Simulation summary

## rhombohedral perovskite LaGaO₃
PBE results
calculated smallest direct gap: 3.474 eV
experimental value: LaGaO3 (Pnma): band gap 4.4 eV